First-principles data

DFT-HSE06 run on Zn₈SSe₇ (P3m1, #156) finished: computed largest spacing between adjacent energy levels near the Fermi level = 2.488 eV, computed energy gap between occupied and unoccupied states = 2.488 eV
DFT-r2SCAN run on B₅N₄P (I4̄m2, #119) finished: computed band gap = 0.76 eV
PBEsol+DMFT run on Fe8Ga (I4/mmm), (110) surface, 6.0 Å film finished: maximum long-time d-shell magnetic moment in the paramagnetic phase = 2.418 Bohr magnetons, highest instantaneous on-site magnetic moment of the d electrons = 2.683 Bohr magnetons
DFT-HSE06 run on LiYW2O8 (P2/c), Pb substituting for Li, 1 in 4 finished: computed largest spacing between adjacent energy levels near the Fermi level = 3.240 eV, computed energy gap between occupied and unoccupied states = 0.000 eV, cell spin magnetic moment = 1 Bohr magnetons, maximum site-projected spin moment = 0.186 Bohr magnetons
DFT-HSE06 run on TaBiBa₂O₆ (R3̄, #148), Sr at the Ba position, 1 in 8 finished: computed largest spacing between adjacent energy levels near the Fermi level = 3.771 eV, computed energy gap between occupied and unoccupied states = 3.771 eV; vs experimental value: TaBiBa2O6 (R-3): band gap 3.2 eV (film, 40 nm, optical absorption)
DFT-PBEsol run on ZnNiPtHf (I4̄m2, #119), neutral antisite Ni on the Pt sublattice, 32-atom cell finished: density of states within about 0.4 eV of the Fermi energy = 0.509 states/eV per atom
DFT-r2SCAN run on Co3CuAl4 (P2/m), (110) surface, 9.2 Å film finished: density of states within about 0.2 eV of the Fermi energy = 0.586 states/eV per atom
HSEsol+SOC run on Ti2NbRh3 (P4/mmm), (110) surface, 8.2 Å film finished: computed band gap = 0.00 eV
PBEsol+DMFT run on Hf2Nb4C3 (C2/m) finished: maximum long-time d-shell magnetic moment in the paramagnetic phase = 0.058 Bohr magnetons, highest instantaneous on-site magnetic moment of the d electrons = 1.687 Bohr magnetons, QP mass enhancement = 1.055
DFT-PBEsol run on (100) Al₂BAs₃ surface (I4̄m2, #119), 3.8 Å film finished: surface energy per unit area = 0.66 J/m²
SCAN run on K3PtH5 (P4/mbm), Li substituting for Pt, 1 in 4 finished: cell spin magnetic moment = 1 Bohr magnetons, maximum site-projected spin moment = 0.110 Bohr magnetons
RPA@r2SCAN run on Co₃Mo₄ (P6/mmm, #191) finished: heat of formation = 0.05 eV per atom
DFT-r2SCAN run on Ag4Cl2IBr (I-4) finished: heat of formation = -0.52 eV per atom
SOGGA11 run on W₉NbTa₂ (Immm, #71) finished: heat of formation = -0.08 eV per atom
r2SCAN+SOC run on FeCuAl (P4/nmm), (100) surface, 4.4 Å film finished: work function Φ = 4.10 eV
DFT-HSE06 run on (010) Al₃Ga₂Mg₂ surface (C2/m, #12), 10.1 Å film (remark: doubtful) finished: density of states within about 0.2 eV of the Fermi energy = 0.331 states/eV per atom
GW (G0W0@PBE) run on Al₂Ga₂ZnMgO₈ (Imm2, #44), neutral vacant O site (next to 2 Al, 1 Ga and 1 Mg), 28-atom cell finished: computed largest spacing between adjacent energy levels near the Fermi level = 4.039 eV, computed energy gap between occupied and unoccupied states = 4.039 eV
DFT-PBEsol run on Rh4Co6NiRu (P-1) finished: computed band gap = 0.00 eV
HISS run on (101) Cu₂PSe₄ surface (I4̄2m, #121), 9.7 Å film (remark: doubtful: it includes the strain energy of another functional's geometry) finished: surface energy per unit area = 0.19 J/m²
LDA+SOC run on (110) RhIr₂Fe surface (Pmm2, #25), 4.3 Å film (remark: not the ground state) finished: work function Φ = 5.54 eV
DFT-r2SCAN run on In₂Ba₃AsP₃ (Cm, #8) finished: hole effective mass (harmonic mean over directions) = 0.419 m_0, energy of mixing ΔE_mix (reference states: Ba₃In₂As₄ and Ba₃In₂P₄, both in space group C2/m) = 12.05 meV atom⁻¹
DFT-HSE06 run on Ba2Sr7 (P-3m1), (10-10) surface, 11.6 Å film (remark: doubtful: it includes the strain energy of another functional's geometry) finished: surface energy per unit area = 0.38 J/m²
DFT-r2SCAN run on Co₂FeTi₃ (P4/mmm, #123) (remark: doubtful) finished: V/N = 13.3 Å3/atom
BLYP run on (001) MnCu₄Se₄ surface (I4̄2m, #121), 5.6 Å film finished: density of states within about 0.2 eV of the Fermi energy = 0.595 states/eV per atom, spin polarization near EF = 89.48 %, maximum site-projected spin moment = 3.419 Bohr magnetons
optB88-vdW run on Nb₃TiZr₂N₆ (P3m1, #156), neutral antisite Ti on the Nb sublattice (site 2 of 3), 48-atom cell, from the pure elements (remark: doubtful: it includes the strain energy of another functional's geometry) finished: defect formation enthalpy ΔHf = -0.98 eV
DFT-HSE06 run on (0001) Au₂Sb surface (P6₃/mmc, #194), 8.6 Å film (remark: doubtful: it includes the strain energy of another functional's geometry) finished: surface energy per unit area = 1.01 J/m²
DFT-PBEsol run on ZnPd₆W (P4/mmm, #123), neutral antisite Pd on the Zn sublattice, 32-atom cell finished: density of states within about 0.4 eV of the Fermi energy = 0.551 states/eV per atom
WC run on In₂Ni₂Ca (I4/mmm, #139), neutral antisite Ca on the In sublattice, 25-atom cell, from the pure elements (remark: doubtful: it includes the strain energy of another functional's geometry) finished: defect formation enthalpy ΔHf = 0.37 eV
MACE-MPA-0 (machine-learned potential) run on (001) ZnO surface (Pbca, #61), 8.4 Å film finished: surface energy per unit area = 0.99 J/m²
DFT-HSE06 run on (010) InBiSe₃ surface (Pnma, #62), 4.1 Å film finished: computed band gap = 2.45 eV; vs experimental value: InBiSe3 (alloy, R-3m): band gap 0.85 eV (film, optical)
PBEsol+SOC run on KH₃Cu₂Se₂O₁₀ (C2/m, #12), neutral vacant Cu site, 36-atom cell finished: cell spin magnetic moment = 0.996 Bohr magnetons, maximum site-projected spin moment = 0.588 Bohr magnetons, largest magnitude of the atomic orbital moment μL = 0.064 Bohr magnetons
DFT-r2SCAN run on GaPt₂Mg₄Ge (P6̄m2, #187) finished: V/N = 17.6 Å3/atom